Formula & Symmetry & Case & Theory & Remark & Energy of formation [eV per atom] & expt. \\
\hline
rhombohedral Ga1 In1 N4 Sc1 Y1 & R-3m, no. 166 & (2,2) superlattice & r²SCAN+D3(BJ)-ATM & doubtful: it includes the strain energy of another functional's geometry & -1.0 & - \\
monoclinic As1 Ga3 P2 & Cm, no. 8 & - & PBEsol+D3(BJ) & doubtful: it includes the strain energy of another functional's geometry & -0.3 & - \\
Heusler Ni2MnIn & - & - & revPBE & doubtful: it includes the strain energy of another functional's geometry & -0.1 & formation enthalpy -98 kJ/mol, or -0.254 eV per atom (give or take 0.021, by direct reaction calorimetry) \\
tetragonal Fe6 Ni1 Pt1 & P4/mmm, no. 123 & (2,2) superlattice & PET-OMat-S (machine-learned potential) & doubtful: it relaxed to a cell whose proportions differ from the given one's by over 8% & 0.0 & - \\
orthorhombic Mo1 Ni3 & Pmmn, no. 59 & - & MACE-MPA-0 (machine-learned potential) & - & -0.1 & - \\
orthorhombic ordered Ta0.5Nb0.5N & Pmm2, no. 25 & (4,4) superlattice & PBE & - & -1.1 & - \\
monoclinic Li2 Rb2 S1 Se1 & P21/m, no. 11 & (4,4) superlattice & PBEsol & - & -1.2 & - \\
Bi1 In1 Se1 Te2 & - & 2D sheet & PBE+D3(BJ) & - & -0.2 & - \\
CdHg2Zn3S6 & Cm & - & MACE-MPA-0 (machine-learned potential) & - & -0.5 & - \\
HfZrBr3Cl3 & P31m & 1 + 1 superlattice & PBE+D3(BJ) & - & -1.7 & - \\
MnP-type PtSi & - & - & rSCAN & doubtful: it includes the strain energy of another functional's geometry & -0.7 & formation enthalpy -120 kJ/mol (298.15 K) \\
Cd2Sn2SSe2Te & Pmm2 & 2 + 2 superlattice & LDA & - & -0.4 & - \\